{"compound": "calcite-type InBO₃", "method": "DFT-PBEsol", "bulk modulus [GPa]": 167, "lab value": "bulk modulus = 158 GPa (synchrotron powder XRD in a diamond anvil cell at room temperature)"}
{"compound": "epsilon-ZrH2", "space_group": "I4/mmm", "system": "at 5 GPa", "method": "PET-OMAD-S (machine-learned potential)", "bulk modulus [GPa]": 158, "lab value": "ZrH2 (body-centred tetragonal, I4/mmm) at ambient pressure: bulk modulus = 119 GPa (powder, synchrotron X-ray diffraction in diamond anvil cell)"}